DFT results

B20 RuGe, -1% biaxial strain in the (111) plane by SevenNet-0 (machine-learned potential) → V/N 15 Å³ per atom
Cr3 Cs2 F12 Li1 (R-3m, No. 166) by PBE+U → formation energy from the elements -3.1 eV atom⁻¹
F6 Mn2 Na1 (P321, No. 150) by PBE+U → net magnetic moment μ 1.0 μ_B/atom
Ca1 Cd1 Pt2 (Fm-3m, No. 225) by DFT (PBEsol) (remark: doubtful) → DOS within ~0.2 eV of E_F 0.425 states/eV per atom
ordered W0.75Mo0.25S2, freestanding sheet, +1% uniaxial strain in its plane, at right angles to a shortest lattice vector by DFT (PBE) → ionization energy 5.7 eV
yttrium niobate (I-4m2, No. 119) by MACE-MPA-0 (machine-learned potential) (remark: without LO-TO splitting) → highest phonon wavenumber at q = 0 (without LO–TO splitting) 635 cm^-1; vs observed: YNbO4 (M fergusonite (monoclinic), C2/c): highest zone-centre phonon 832 cm⁻¹ (Raman-active modes only, Raman spectroscopy)
Co8 Mo1 Nb1 Ta2 (P3m1, No. 156), +1.6% biaxial strain in the (0001) plane by DFT (PBE) → unit cell dimension a 4.825 Å, unit-cell parameter c 7.609 Å, mass per unit volume 11.07 g/cm3, mean nearest-neighbour distance 2.486 Å, shortest Nb–X distance (X in the first shell) 2.758 Å, longest Nb bond length in the first coordination shell 2.984 Å
tantalum pentoxide (Pmmn, No. 59) by r2SCANh → theoretical minimum direct band gap 3.965 eV; vs observed: Ta2O5 (Amm2): band gap 4.0 eV (powder, diffuse reflectance)
Hf2 O8 Si1 W1 (P3m1, No. 156), at 8 GPa by r2SCAN meta-GGA → DOS within ~0.4 eV of E_F 0.348 states/eV per atom
EuMg2Sb2 (P-3m1), on the lattice of CaMg2Sb2 by DFT (PBE) (remark: doubtful) → DOS within ~0.2 eV of E_F 0.374 states/eV per atom, spin polarisation in the vicinity of the Fermi level 90.21 %
C2 Si1 Zr1 (P3m1, No. 156), P3m1 order with 38% unlike pairs by DFT (PBE) → theoretical VBM–CBM gap 0.4 eV
B2 Mg1 O6 Sr2 (C2/m, No. 12) by DFT (PBE) (remark: doubtful: it includes the strain energy of another functional's geometry) → formation energy from the elements -2.8 eV atom⁻¹